Calculated properties

DFT-PBE gives anatase TiO2 a volume per atom of 11.7 Å³ per atom. Measurements on TiO2 (I41/amd) find a volume of 11.37 Å³/atom (298 K, diffraction).
DFT-PBEsol predicts that stannite-type Cu2ZnSiTe4 has a volume per atom of 26.1 Å³ per atom.
rSCAN predicts that the yttrium scandium nitride YScN2 [P4/mmm] has a volume per atom of 13.1 Å³ per atom.
PBE+D3(BJ) predicts that AuTlCl4 [C2/m] has a volume per atom of 26.6 Å³ per atom. As measured, AuTlCl4 (C2/c) has a volume of 28.26 Å³/atom (diffraction).
AM05 gives Ti2SiO6 [C2] (-3% axial strain in the [001] direction) a volume per atom of 17.4 Å³ per atom.
SevenNet-l3i5 (machine-learned potential) predicts that SiGe3 [P-4m2] has a volume per atom of 22.8 Å³ per atom.
DFT (r2SCAN) gives lautite (CuAsS) [Pnma] ((010)-plane biaxial strain: +0.5%) a volume per atom of 19.4 Å³ per atom. When unstrained CuAsS (Pnma) is measured, the volume is 19.37 Å³/atom (diffraction).
DFT-PBEsol gives Ga2Al2N3As [Pm] a volume per atom of 13.4 Å³ per atom.
SevenNet-l3i5 (machine-learned potential) predicts that Ir2ZnC2 [I4/mmm] (remark: doubtful: it relaxed to a cell whose proportions differ from the given one's by over 8%) has a volume per atom of 11.7 Å³ per atom.
DFT-PBEsol predicts that InGa3Al2P2As4 [P1] has a volume per atom of 22.7 Å³ per atom.
DFT-PBEsol gives the tungsten molybdenum nitride WMoN2 [P-3m1] ((0001)-plane biaxial strain: +0.5%) a volume per atom of 10.0 Å³ per atom.
SevenNet-l3i5 (machine-learned potential) gives Sn2Si3Ge5 [R3m] (-4.5% axial strain in the [1-100] direction) a volume per atom of 24.3 Å³ per atom.